DFT results

| crystal | space group | case | measured | functional | result |
|---|---|---|---|---|---|
| Ga19SbAs20 | I-4 | - | - | r2SCANh | V/N 23.1 Å³/atom |
| Fe1 O5 Re1 | P4/n, #85 | - | - | r2SCAN+U | max. atomic moment 3.77 μ_B; net magnetization 0.00 T; FM stabilisation energy against the most favourable competing order -42 meV per magnetic atom |
| AlTaN2 | P63mc | - | - | HSE | calculated smallest direct gap 1.53 eV; bandgap calculated with spin–orbit coupling (SOC) 1.11 eV |
| Al2 Ge1 Mg1 Te3 Zn1 | Pc, #7 | carriers: holes | - | HSE06 without spin-orbit coupling, at 300 K | valence-band DOS mass m$_{d}$* (HSE06 without SOC) 1.02 m0 |
| P1 Ru1 Se1 | P2$_{1}$/c, #14 | - | - | r²SCAN | V/N 16.6 Å³/atom |
| melilite-type Ca$_{2}$ZnSi$_{2}$O$_{7}$ | - | - | - | r²SCAN | shear elastic modulus 40 GPa; Young's modulus E 105 GPa |
| Cs4 Mg1 O8 Po1 Rb2 V2 | P$\bar{3}$m1, #164 | - | - | an optimally tuned hybrid (PBE-based, with a spin-orbit correction) | calculated direct–fundamental bandgap difference (optimally tuned hybrid functional) 0.00 eV |
| O3 Sn1 Zr1 | P2$_{1}$/c, #14 | - | - | HSE | V/N 14.2 Å³/atom |
| Al1 C4 N1 Si4 | R3m, #160 | - | - | HSE | calculated E$_{gap}$ 2.73 eV |
| Al1 Hf7 O32 Sr16 | Pm, #6 | - | - | PBE0 | D$_{calc}$ 6.33 g/cm^3; energy above the convex hull of competing phases 34 meV per atom |
| chalcopyrite BeSiAs2 | I-42d | (110) surface | - | r²SCAN | E$_{vac}$ − E$_{VBM}$ 5.45 eV |
| O9 Pt1 Sr3 Zr2 | P2$_{1}$/c, #14 | - | - | r²SCAN | D$_{calc}$ 6.51 g/cm^3; energy above the convex hull of competing phases -10 meV per atom; cohesive energy 6.19 eV per atom |
| dmitryivanovite (monocalcium aluminate) | - | spin-restricted | CaAl2O4 (P21/c): volume = 12.73 Å³/atom (diffraction) | r²SCAN | V/N 12.5 Å³/atom |
| Na2 S12 Zn11 | P4$_{2}$/nmc, #137 | - | - | r2SCAN+rVV10 | elongation ratio of the Wulff shape 1; Wulff shape flatness 1.82; relative area of the most exposed facet family in the Wulff construction 52 %; Wulff-shape surface energy Σγ_hkl A$_{hkl}$/ΣA_hkl 0.57 J/m²; energy of formation of a 5 nm nanocrystal -0.896 eV per atom; equilibrium crystal shape (ECS) sphericity Ψ 0.77 |
| I8 In2 Pd1 | C2/m, #12 | (10$\bar{1}$)-oriented surface | - | r2SCAN+rVV10 | E$_{surf}$ 0.14 J/m² |
| Li2HgSiSe4 | P21 | - | - | r2SCAN+rVV10 | shear elastic modulus 14 GPa; Young's modulus E 38 GPa |